First-principles data

Q: What does optPBE-vdW give for Pd8Sn [I4/mmm]?
A: The volume is 16.0 Å³/atom.

Task: estimate the r2SCAN result for GdScO3 [Pnma].
Answer: volume 12.5 Å³/atom
In the lab, GdScO3 (Pnma) shows a volume of 12.47 Å³/atom (diffraction).

Task: estimate the PET-OMat-S (machine-learned potential) result for Ru2GeSi [Fm-3m].
Answer: volume 13.3 Å³/atom

Q: What does r²SCAN+D3(BJ) give for HfS<sub>2</sub> (hafnium sulfide) [R-3m]?
A: The volume is 22.7 Å³/atom.